Crystal & Symmetry & Functional & V/N [Å³/atom] & experimental value \\
\hline
Cd$_{2}$CuGaSe$_{4}$ & I$\bar{4}$2m & r²SCAN & 25.2 & - \\
ZnPdTeO6 & P-31c & r2SCAN+rVV10 & 11.0 & - \\
CuSc5S8 & F-43m & HSE & 21.2 & - \\
Ba$_{5}$Cr$_{5}$O$_{14}$ & P$\bar{3}$m1 & HSE & 14.1 & - \\
NbRhSb & F$\bar{4}$3m & r²SCAN & 19.8 & - \\
AlHf$_{3}$O & Cmcm & r²SCAN & 16.5 & - \\
SrMg2Bi2 & P-3m1 & r2SCAN+rVV10 & 31.6 & - \\
Al$_{2}$SiTi & I4/mmm & r²SCAN & 14.8 & - \\
Li2NiF4 & P4122 & r2SCAN+U & 10.1 & - \\
LaPdSb2 & P4/nmm & rev-vdW-DF2 & 25.5 & - \\
CsAlO2 & Fd-3m & r²SCAN & 16.8 & volume = 16.60 Å³/atom (diffraction) \\
half-Heusler CoNbSb & - & r²SCAN & 17.5 & - \\
Ag$_{2}$O$_{4}$Se & Fddd & r2SCAN+rVV10 & 13.9 & volume = 14.60 Å³/atom (diffraction) \\
GaPSe$_2$S$_2$ & P222 & HSE & 34.3 & - \\
NiTi$_{2}$ & I4/mmm & r²SCAN & 14.4 & NiTi2 (Fd-3m): volume = 15.11 Å³/atom (diffraction) \\
Bi$_{2}$MgO$_{6}$Sn & R3 & r²SCAN & 13.3 & - \\
Zr2Ni17 & P63/mmc & r²SCAN & 11.7 & - \\
Al$_{2}$Ca$_{5}$O$_{14}$Si$_{3}$ & P1 & r²SCAN & 13.5 & - \\
Ba$_{2}$MgTe$_{3}$ & Pnma & r²SCAN & 38.0 & - \\
In$_{3}$MgZr$_{5}$ & P6$_{3}$/mcm & r²SCAN & 22.2 & - \\
F$_{6}$Tl$_{2}$V & I4/mmm & r²SCAN & 17.2 & - \\
As$_{4}$Ca$_{3}$Pd$_{7}$ & C2/m & r²SCAN & 18.1 & - \\
Mo$_{15}$Se$_{19}$ & P6$_{3}$/m & r²SCAN & 23.3 & Mo15Se19 (R-3c): volume = 22.53 Å³/atom (diffraction) \\
Ir$_{2}$O$_{3}$ & R$\bar{3}$c & r²SCAN & 11.0 & - \\